First-principles data

According to rVV10, stage-1 rubidium graphite has a speed of sound for longitudinal waves of 8.76 km s⁻¹, a transverse speed of sound of 5.28 km s⁻¹ and a θ_Debye of 333 K. As measured, it has a Debye temperature of 361.9 K (calorimetric, low-temperature calorimetry).
At the vdW-DF-cx level, fluorite cadmium fluoride [Fm-3m, #225] shows a speed of sound for longitudinal waves of 4.78 km s⁻¹, a transverse speed of sound of 2.19 km s⁻¹ and a θ_Debye of 305 K. Experiment gives CdF2 (Fm-3m) a longitudinal speed of sound of 4.838 km/s (fluorite, 295 K, Hill average of single-crystal constants, ultrasonic pulse), a transverse speed of sound of 2.26 km/s (fluorite, 295 K, Hill average of single-crystal constants, ultrasonic pulse) and a Debye temperature of 328 K.
According to r²SCAN+D3, fluorite-type lutetium dihydride [Fm-3m, #225] has a speed of sound for longitudinal waves of 4.47 km s⁻¹, a transverse speed of sound of 2.68 km s⁻¹ and a θ_Debye of 404 K. In the lab, it shows a Debye temperature of 361 K.
At the AM05 level, L12 Cu3Au shows a speed of sound for longitudinal waves of 4.42 km s⁻¹, a transverse speed of sound of 2.14 km s⁻¹ and a θ_Debye of 303 K. When it is measured, the Debye temperature is 285 K (ordered L1_2, calorimetric).
According to LDA, EuAuSb [P6_3/mmc, #194] has a speed of sound for longitudinal waves of 3.17 km s⁻¹, a transverse speed of sound of 1.69 km s⁻¹ and a θ_Debye of 192 K.
At the BLYP level, bcc chromium shows a speed of sound for longitudinal waves of 6.57 km s⁻¹, a transverse speed of sound of 3.90 km s⁻¹ and a θ_Debye of 550 K. Experiment gives it a longitudinal speed of sound of 6608 m/s, or 6.608 km/s (293 K), a transverse speed of sound of 4005 m/s (293 K) and a Debye temperature of 630 K (calorimetric, low-temperature limit).
According to PBEsol, face-centered cubic palladium has a speed of sound for longitudinal waves of 4.75 km s⁻¹, a transverse speed of sound of 2.07 km s⁻¹ and a θ_Debye of 283 K. Measurements on it find a longitudinal speed of sound of 4.68 km/s (polycrystal), a transverse speed of sound of 2.005 km/s (cubic, 0 K) and a Debye temperature of 275 K (from elastic constants, elastic constants extrapolated to 0 K).
According to PBE, hexagonal tungsten carbide has a speed of sound for longitudinal waves of 7.02 km s⁻¹, a transverse speed of sound of 4.27 km s⁻¹ and a θ_Debye of 638 K. As measured, it has a longitudinal speed of sound of 6655 m/s, a transverse speed of sound of 4.3 km/s (ceramic, hot-pressed, 2.8 wt% W2C, about 1% porosity) and a Debye temperature of 617 K (from elastic constants, per gram-atom basis, average or preferred value).
According to r²SCAN+D3, diamond-cubic germanium [Fd-3m, #227] has a speed of sound for longitudinal waves of 5.27 km s⁻¹, a transverse speed of sound of 3.24 km s⁻¹ and a θ_Debye of 375 K. Experiment gives it a longitudinal speed of sound of 5.295 km/s (cubic, 0 K), a transverse speed of sound of 3.1 km/s (293 K) and a Debye temperature of 374 K.
At the PBE level, spinel CdCr2Se4 [Fd-3m] shows a speed of sound for longitudinal waves of 4.25 km s⁻¹, a transverse speed of sound of 2.14 km s⁻¹ and a θ_Debye of 250 K. In experiments on CdCr2Se4 (Fd-3m), the Debye temperature is 237 K (polycrystal, calorimetric, low-temperature heat capacity).
According to vdW-DF3-opt2, galena (lead sulfide) [Fm-3m, #225] has a speed of sound for longitudinal waves of 3.65 km s⁻¹, a transverse speed of sound of 2.06 km s⁻¹ and a θ_Debye of 220 K. Experiment gives it a longitudinal speed of sound of 3450 m/s (300 K, ultrasonic pulse-echo), a transverse speed of sound of 1900 m/s (300 K, ultrasonic pulse-echo) and a Debye temperature of 229 K (rock salt, 300 K).
At the r²SCAN+D3 level, rhombohedral samarium shows a speed of sound for longitudinal waves of 2.93 km s⁻¹, a transverse speed of sound of 1.74 km s⁻¹ and a θ_Debye of 177 K. Experiment gives Sm (R-3m) a longitudinal speed of sound of 2.875 km/s (293 K), a transverse speed of sound of 1.64 km/s and a Debye temperature of 166 K (rhombohedral, mean value).
At the LDA level, geversite (platinum diantimonide) shows a speed of sound for longitudinal waves of 4.44 km s⁻¹, a transverse speed of sound of 2.46 km s⁻¹ and a θ_Debye of 289 K. As measured, PtSb2 (Pa-3) has a Debye temperature of 325 K (single crystal, 300 K, calorimetric, approximate, heat capacity).
At the vdW-DF-cx level, chalcopyrite silver gallium sulfide [I-42d, #122] shows a speed of sound for longitudinal waves of 4.39 km s⁻¹, a transverse speed of sound of 1.88 km s⁻¹ and a θ_Debye of 226 K. In experiments on AgGaS2 (I-42d), the Debye temperature is 255 K (single crystal).
At the LAK level, PbFCl-type barium fluorochloride shows a speed of sound for longitudinal waves of 4.20 km s⁻¹, a transverse speed of sound of 2.18 km s⁻¹ and a θ_Debye of 252 K.
At the BEEF-vdW level, Ta [Im-3m] shows a speed of sound for longitudinal waves of 4.16 km s⁻¹, a transverse speed of sound of 1.98 km s⁻¹ and a θ_Debye of 251 K. Measurements on it find a longitudinal speed of sound of 4159 m/s (293 K), a transverse speed of sound of 2036 m/s (293 K) and a Debye temperature of 246 K.